## vacancy-ordered double perovskite SnRb2Cl6
GGA-PBEsol results
shear modulus (Hill average): 7.30 GPa
Young's modulus (Hill average): 18.58 GPa
elastic constant C11: 20.63 GPa
elastic constant C12: 10.08 GPa
elastic constant C44: 9.08 GPa

## PbO (space group Fm-3m), on the lattice of BaO
LDA results
shear modulus (Hill average): 24.77 GPa
Young's modulus (Hill average): 62.07 GPa
elastic constant C11: 60.99 GPa
elastic constant C12: 32.27 GPa
elastic constant C44: 35.69 GPa
Poisson's ratio (Hill average): 0.253

## CdSe (space group P63/mmc), started as C2/m
r2SCAN+D3(BJ) results
shear modulus (Hill average): 14.63 GPa
Young's modulus (Hill average): 40.43 GPa
elastic constant C11: 84.95 GPa
elastic constant C12: 67.33 GPa
elastic constant C13: 36.19 GPa
experiment: CdSe (P63mc): shear modulus 15.29 GPa (polycrystal, 295 K, from pulse-echo speeds of sound), Young's modulus 50 GPa

## Co3CrTe4 (space group P-43m)
MACE-MPA-0 (machine-learned potential) results
shear modulus (Hill average): 20.94 GPa
Young's modulus (Hill average): 52.11 GPa
elastic constant C11: 59.30 GPa
elastic constant C12: 21.24 GPa
elastic constant C44: 22.33 GPa
Poisson's ratio (Hill average): 0.244

## YLuLa2O6 (space group P-3m1)
GGA-PBEsol results
shear modulus (Hill average): 31.32 GPa
Young's modulus (Hill average): 85.76 GPa
elastic constant C11: 170.6 GPa
elastic constant C12: 118.3 GPa
elastic constant C13: 67.80 GPa

## WCdZnCaO6 (space group R3)
MACE-MPA-0 (machine-learned potential) results
shear modulus (Hill average): 47.80 GPa
Young's modulus (Hill average): 125.2 GPa
elastic constant C11: 197.7 GPa
elastic constant C12: 88.83 GPa
elastic constant C13: 70.80 GPa
elastic constant C33: 147.9 GPa

## BeMg5SSe5 (space group R3)
PET-MAD-S 1.6 (machine-learned potential) results
shear modulus (Hill average): 20.56 GPa
Young's modulus (Hill average): 54.50 GPa
elastic constant C11: 82.86 GPa
elastic constant C12: 40.73 GPa
elastic constant C13: 34.44 GPa
elastic constant C33: 82.85 GPa

## Au3V (space group Pm-3m)
PET-OMat-S (machine-learned potential) results
shear modulus (Hill average): 11.89 GPa
Young's modulus (Hill average): 34.54 GPa
elastic constant C11: 129.8 GPa
elastic constant C12: 116.2 GPa
elastic constant C44: 17.29 GPa
Poisson's ratio (Hill average): 0.452